double perovskite Ba2InTaO6: calculated and measured properties

Lattice constant a
- calculated, HSE: 8.29 Å
- calculated, GGA-PBEsol: 8.27 Å
- calculated, r²SCAN: 8.314 Å
- lab: 8.296 Å
- lab: 8.282 Å
- lab: 8.281 Å

Static dielectric constant
- calculated, r²SCAN0: 23.8
- calculated, r²SCAN: 26
- calculated, r²SCAN+D3(BJ)-ATM: 25.08
- calculated, GGA-PBEsol: 31.2
- lab: 37.2 (ceramic, microwave frequency)